First-principles data

β1-Cu3Al (space group Fm-3m), +2% biaxial strain in the (111) plane
functional: r²SCAN
remark: without LO-TO splitting
highest zone-center phonon frequency: 305 cm-1

ordered InGaTe0.5S2.5 (space group Cm, #8)
functional: r²SCAN+D3(BJ)
volume: 24.1 Å³/atom

TaAgAl (space group Imma, #74)
functional: MACE-MPA-0 (machine-learned potential)
remark: without LO-TO splitting
highest zone-center phonon frequency: 409 cm-1

Ti2MnFePt4 (space group Cmmm, #65)
functional: r²SCAN
formation energy: -0.82 eV/atom

RbSiH2 (space group C2, #5)
functional: HSE
calculated band gap: 2.91 eV

3R-WS2 (space group R3m), -2.4% uniaxial strain along [1-100]
functional: optB88-vdW
remark: without LO-TO splitting
highest zone-center phonon frequency: 429 cm-1
observed: WS2 (P63/mmc): highest zone-centre phonon 438 cm⁻¹ (at 300 K, by infrared reflectance, on a pressed pellet)

MgIn2HfO6 (space group R3, #146)
functional: SCAN
mean electron effective mass: 0.33 m_e

AgSbS3 (space group Cmcm, #63)
functional: MACE-MPA-0 (machine-learned potential)
formation energy: -0.02 eV/atom

PbGe7 (space group I-42m)
functional: GFN1-xTB (tight binding)
bulk modulus: 65 GPa

Cu3AuIn8 (space group Pm-3m, #221)
functional: GGA-PBEsol
formation energy: -0.08 eV/atom

AgZnGaAl2 (space group I4mm, #107)
functional: PET-OMAD-S (machine-learned potential)
remark: without LO-TO splitting
highest zone-center phonon frequency: 320 cm-1

ordered Cd0.2Zn0.8Se0.8Te0.2 (space group Imm2, #44), 1.5 GPa
functional: HSE
calculated band gap: 1.65 eV

NbRuMo2 (space group Imm2, #44)
functional: GGA-PBEsol
phonon-limited resistivity at 300 K: 31.9 μΩ cm

elemental fluorine (space group Cmce, #64), 1 GPa
functional: HSE06+D3
calculated smallest direct gap: 6.419 eV

trithorium tetranitride (space group R-3m, #166)
functional: r²SCAN
calculated band gap: 1.78 eV
observed: band gap 1.7 eV

TiPt6Si4 (space group P-6m2, #187)
functional: PET-OMat-S (machine-learned potential)
bulk modulus: 191 GPa

CsGeP (space group P3m1, #156)
functional: vdW-DF3-opt1
calculated smallest direct gap: 0.580 eV

silver sesquioxide (space group Fdd2, #43), uniaxially strained by +3% along [001]
functional: DD-RSH-CAM+SOC
calculated band gap: 2.31 eV

BaSrZnAs2 (space group Cmc2_1, #36)
functional: PET-OMat-S (machine-learned potential)
shear modulus (Hill average): 21.16 GPa
Young's modulus (Hill average): 53.50 GPa
Poisson's ratio (Hill average): 0.265
longitudinal speed of sound in a polycrystal: 3.659 km/s
transverse speed of sound in a polycrystal: 2.070 km/s
elastic Debye temperature: 221.6 K

MoZn3Ga3 (space group R-3m, #166)
functional: HSE
density of states within about 0.2 eV of the Fermi level: 0.332 states/eV per atom

Hf3Ge3N8 (space group R-3m, #166)
functional: GGA-PBEsol
calculated band gap: 0.00 eV

In2LuAlSe6 (space group R3)
functional: MACE-MPA-0+D3(BJ) (machine-learned potential)
shear modulus (Hill average): 21.24 GPa
Young's modulus (Hill average): 57.34 GPa
elastic constant C11: 94.54 GPa
elastic constant C12: 51.89 GPa
elastic constant C13: 47.56 GPa
elastic constant C33: 90.00 GPa

AlB2-type manganese diboride (space group P6/mmm, #191)
functional: GGA-PBEsol
density of states within about 0.4 eV of the Fermi level: 0.271 states/eV per atom
largest spin moment on one atom: 2.130 μB
observed: ordered moment 2.6 μB (for Mn, 77 K)

ordered FeAl0.5Ga0.5Ge (space group P4mm, #99)
functional: SCAN
density of states within about 0.4 eV of the Fermi level: 0.516 states/eV per atom